Crystal  Space group  Case  Functional  Remark  Result  expt.
rhombohedral In4AlP5  R3m  -  SevenNet-0+D3(BJ) (machine-learned potential)  -  bulk elastic modulus 67 GPa  -
trigonal W2SeTe3  P-3m1  P-3m1-ordered, unlike-pair fraction 20%  r2SCAN+rVV10  -  E_form -0.19 eV per atom  -
monoclinic Sc3InAlN5  C2/c  -  PBE  -  electron band mass 0.65 m0  -
NaPF4  Cmcm  -  r2SCAN  -  calculated Eg^dir 4.109 eV  -
BaSr2Ti3O9  P4/mmm  -  r2SCAN+rVV10  -  electron band mass 0.61 m0  -
trigonal AlBN2  P3m1  (0001) biaxial strain, ε = -3%  GLLB-SC  -  hole effective mass mh* harmonically averaged over directions 1.069 m0  -
trigonal CsRbZrF6  P-3m1  uniaxial ε_[1-100] = +1.5%, ε⊥ = 0  PBEsol  -  electron band mass 2.88 m0  -
rhombohedral NaCrSe2  R-3m  uniaxial strain ε = +0.75% along [1-100]  PBEsol  doubtful  electron band mass 0.36 m0  -
CaF2-type NiSi2  -  [001]–[110] shear strain: +3.6%  PET-OMat-S (machine-learned potential)  -  strain energy 2.586 meV atom⁻¹; shearing stress 1.790 GPa  -
BiI3-type FeCl3  -  -  r2SCAN+rVV10  -  total magnetic moment per atom 0.00 μ_B/atom  -
beta-CsCl  -  -  HSE06@PBE  -  calculated bandgap 6.28 eV  CsCl (Pm-3m): band gap = 8.3 eV
tetragonal Ag2Te  I4/mmm  -  PET-OMAD-S (machine-learned potential)  -  mean atomic volume 23.8 Å3/atom  Ag2Te (P21/c): volume = 22.56 Å³/atom (297 K, diffraction)
monoclinic ZnGeN2  P21/c  -  PBE  -  E_form -0.08 eV per atom  -
Al3BP2As2  Pmm2  -  PBEsol  -  mean atomic volume 19.2 Å3/atom  -
LiNbO3-type TiFeO3  -  -  PBEsol  -  E_form -2.27 eV per atom  TiFeO3 (R-3): formation enthalpy = -2.5609 eV/atom (298 K)
Be3CoO4  I-42m  -  r2SCAN+rVV10  -  total magnetic moment per atom 0.38 μ_B/atom  -
HfSSe  -  2D sheet, +3.2% uniaxial strain along the shortest lattice vector  r2SCAN  doubtful  VBM depth below vacuum 5.96 eV  -
LiInCo2O4  C2/m  on the lattice of LiAgCo2O4  PBEsol  -  mean nearest-neighbour (NN) spacing 2.033 Å; average nearest-neighbor distance at the 6-coordinate In site 2.154 Å  -
Fe2Co3Ni3  P4mm  -  PBE  -  mean atomic volume 11.1 Å3/atom  -
In2AlAsSb2  F222  -  PBEsol  -  mean atomic volume 24.0 Å3/atom  -
trigonal LaY  P3m1  [1-100]–[11-20] shear strain: +1.5%  MACE-MPA-0 (machine-learned potential)  -  strain energy 0.470 meV atom⁻¹; shearing stress 0.287 GPa  -
InGa2P3  P3m1  +1% biaxial strain in the (0001) plane  GLLB-SC  -  electron band mass 0.12 m0  -
monoclinic InBN2  C2/m  -  rVV10  -  mean atomic volume 11.7 Å3/atom  -
monoclinic Hf8C3N3  C2/m  (001) biaxial strain, ε = -2%  r2SCAN  -  longest center-to-vertex distance in the Hf coordination polyhedron 2.352 Å; strain along the (001) plane normal 1.729 %  -
HfZrCN  P21/m  -  MACE-MPA-0 (machine-learned potential)  -  bulk elastic modulus 263 GPa  -
hexagonal TiSn  P63mc  -  WC  -  mean atomic volume 23.8 Å3/atom  -
alpha-GeTe  R3m  -  PBE  without LO-TO splitting  top zone-centre optical mode 141 cm-1  highest zone-centre phonon = 122 cm⁻¹ (rhombohedral, A1 mode, Raman)
trigonal AgCuCl2  P3m1  -  PBEsol  -  mean atomic volume 21.4 Å3/atom  -
orthorhombic Ge7Si  Cmm2  (001) biaxial strain, ε = +2%  Tersoff (force field)  -  strain energy 9.641 meV atom⁻¹; half-trace of the in-plane stress tensor (compression negative) 3.334 GPa  -
CuO  P42/mmc  -2% uniaxial strain along [110]  AM05  without LO-TO splitting  top zone-centre optical mode 547 cm-1  unstrained CuO (monoclinic tenorite, C2/c): highest zone-centre phonon = 633.5 cm⁻¹ (powder, in situ Raman)
rhombohedral AlH3  R-3c  (10-10) biaxial strain, ε = -2.25%  revPBE  -  strain energy 4.500 meV atom⁻¹; half-trace of the in-plane stress tensor (compression negative) -2.394 GPa  -
tetragonal Ba3GeO5  I4/mcm  -  PBE  -  mean atomic volume 17.9 Å3/atom  -